Q: What does rMS-RPBEl give for the Pt-Au compound Pt$_2$Au$_3$ [R-3m]?
A: The average volume per atom is 16.2 A^3/atom.

Q: What does r2SCAN+rVV10 give for titanium manganese selenide (TiMn$_2$Se$_6$) [P-3m1] (under 2 GPa pressure)?
A: The ΔV/V is -5.191 %.

Q: What does HSE06 give for FeIrNiGa [F-43m]?
A: The electronic DOS in a window of about ±0.2 eV centered on the Fermi energy is 0.500 states/eV per atom, the spin polarization ratio near the Fermi energy is -52.43 % and the largest on-site spin moment is 3.632 μ_B.

Q: What does HSE06 give for MgCd$_5$S$_3$Te$_3$ [P3m1] (in the unit cell of MgHg$_5$S$_3$Te$_3$)?
A: The calculated direct band gap is 0.949 eV.

Q: What does PBEsol give for NdCu2GeP [I4mm]?
A: The electronic DOS in a window of about ±0.2 eV centered on the Fermi energy is 1.268 states/eV per atom, the spin polarization ratio near the Fermi energy is 84.85 % and the largest on-site spin moment is 3.264 μ_B.

Task: estimate the PBEsol+SOC result for Co$_2$PdGeSi$_2$ [P4/mmm] (under 12 GPa pressure).
Answer: magnetic moment 0.16 μB per atom

Task: estimate the HSE06 result for Hf4MnRh3 [P4/mmm] (+0.8% uniaxial strain along [110]).
Answer: calculated band gap E$_g$ 0.00 eV

Q: What does MS2 give for the Ti-Tc-Pd-Al compound TiTcPdAl [F-43m]?
A: The electronic DOS in a window of about ±0.2 eV centered on the Fermi energy is 0.086 states/eV per atom.

Q: What does TASK give for BaLu2O4 [Fd-3m]?
A: The CBM effective mass is 0.47 m_0.

Task: estimate the PBEsol result for magnesium manganese oxide (Mg$_3$MnO$_4$) [Pmmm].
Answer: compression modulus 159 GPa

Task: estimate the PET-OMat-S (machine-learned potential) result for RuCo$_3$GeSi$_3$ [R3].
Answer: lowest Γ-point phonon frequency excluding acoustic modes (imaginary reported as negative) 143.9 1/cm

Task: estimate the LDA result for Hg3SnZnTe5 [R3m].
Answer: average volume per atom 26.3 A^3/atom

Task: estimate the LDA result for VMn2Ge [P4/mmm].
Answer: electronic DOS in a window of about ±0.2 eV centered on the Fermi energy 0.858 states/eV per atom, avg. Fermi velocity v$_F$ 2.270 10⁵ m/s, spin polarization ratio near the Fermi energy -51.92 % and largest on-site spin moment 0.527 μ_B

Q: What does PBEsol give for the Zr-Pd compound Zr$_2$Pd$_7$ [C2/m]?
A: The electronic DOS in a window of about ±0.2 eV centered on the Fermi energy is 0.567 states/eV per atom.

Task: estimate the PET-MAD-S 1.6 (machine-learned potential) result for lead molybdenum oxide (Pb$_2$MoO$_4$) [I4/mmm].
Answer: lowest Γ-point phonon frequency excluding acoustic modes (imaginary reported as negative) -87.69 1/cm

Task: estimate the PBEsol result for ZnSc$_2$CSn [P4/mmm] (remark: without LO-TO splitting).
Answer: highest Γ-point phonon frequency 648 1/cm

Q: What does r2SCAN-L give for Rh7Co [I4/mmm]?
A: The electronic DOS in a window of about ±0.4 eV centered on the Fermi energy is 1.319 states/eV per atom and the largest on-site spin moment is 1.888 μ_B.

Task: estimate the PET-OMat-S (machine-learned potential) result for huntite-type YAl$_3$B$_4$O$_{12}$ (under 12 GPa pressure).
Answer: average volume per atom 8.7 A^3/atom
Measurements on YAl3B4O12 (R32) at ambient pressure find a volume of 9.03 Å³/atom (diffraction).

Q: What does PBEsol+DMFT give for molybdenum manganese selenide (Mo$_3$MnSe$_8$) [R-3m] (in the unit cell of Cr$_3$MnSe$_8$)?
A: The largest long-lived d-shell local moment in the paramagnetic state is 3.301 μ_B and the largest instantaneous d-shell moment m$_{inst}$ is 3.526 μ_B.

Q: What does GW (G₀W₀@r2SCAN) give for ZrTiSe$_2$H$_2$Br$_2$ [R3m] (-0.75% (0001) biaxial strain)?
A: The calculated direct band gap is 2.570 eV.

Q: What does r²SCAN give for platinum aluminum silicide (PtAl$_4$Si) [P4/mmm]?
A: The length of lattice vector a is 4.243 Å, the c-axis length is 5.792 Å, the density is 5.272 g/cm^3 and the mean distance to the closest neighbouring atom is 2.545 Å.

Q: What does HSE06 give for the Ra-Cr-Bi compound RaCr$_2$Bi$_2$ [I4/mmm] (under 2 GPa pressure)?
A: The magnetic moment is 0.00 μB per atom.

Task: estimate the HSE12s result for the Mg-Mn-Ir compound MgMnIr$_2$ [R-3m].
Answer: calculated band gap E$_g$ 0.00 eV

Q: What does HSE06 give for Hg2PoTe [P4/mmm] (+1% uniaxial strain along [110])?
A: The electronic DOS in a window of about ±0.2 eV centered on the Fermi energy is 0.467 states/eV per atom, the avg. Fermi velocity v$_F$ is 7.953 10⁵ m/s, the energy difference ΔE with respect to the unstrained lattice is 0.640 meV atom⁻¹ and the σ (uniaxial, tension positive) is 0.798 GPa.

Task: estimate the r²SCAN result for chromium molybdenum manganese oxide (Cr$_2$MoMnO$_8$) [Cm].
Answer: ΔH$_f$ -2.08 eV atom⁻¹

Q: What does LDA give for cobalt ruthenium antimonide (CoRu$_2$Sb) [Fm-3m]?
A: The electronic DOS in a window of about ±0.2 eV centered on the Fermi energy is 1.299 states/eV per atom, the avg. Fermi velocity v$_F$ is 2.025 10⁵ m/s, the spin polarization ratio near the Fermi energy is -37.46 % and the largest on-site spin moment is 1.652 μ_B.

Task: estimate the MACE-MPA-0 (machine-learned potential) result for the V-Pd compound VPd$_3$ [Pm-3m].
Answer: longitudinal wave speed c$_L$ in a polycrystal 5.415 km s⁻¹, v$_t$ (polycrystal) 3.009 km s⁻¹ and Debye temperature from elastic constants 404.9 K
In the lab, VPd3 (I4/mmm) shows a longitudinal speed of sound of 5.14 km/s (by ultrasonic measurement, on a polycrystal) and a transverse speed of sound of 2.664 km/s (polycrystal, ultrasonic).

Task: estimate the HSE06 result for cadmium tin zinc telluride (CdSnZn$_2$Te$_4$) [I-4] (+0.75% (001) biaxial strain).
Answer: calculated direct band gap 1.899 eV, energy difference ΔE with respect to the unstrained lattice 0.371 meV atom⁻¹ and half-trace of the in-plane stress tensor (compression negative) 0.264 GPa

Q: What does PBEsol give for iron silicide (Fe$_5$Si) [P-62m]?
A: The density is 8.330 g/cm^3, the mean distance to the closest neighbouring atom is 2.429 Å, the length of lattice vector a is 4.224 Å, the c-axis length is 3.966 Å and the average distance from the Fe site to its 12 nearest neighbors is 2.436 Å.

Task: estimate the WC result for Ti5Co4Al [P4/mmm] (remark: doubtful: it includes the strain energy of another functional's geometry).
Answer: ΔH$_f$ -0.40 eV atom⁻¹

Task: estimate the CAM-B3LYP result for SrRhO6Cl [P312].
Answer: calculated direct band gap 6.841 eV

Q: What does LDA give for C$_4$N$_5$S$_3$ [P-1] (under 2 GPa pressure)?
A: The electronic DOS in a window of about ±0.4 eV centered on the Fermi energy is 0.163 states/eV per atom.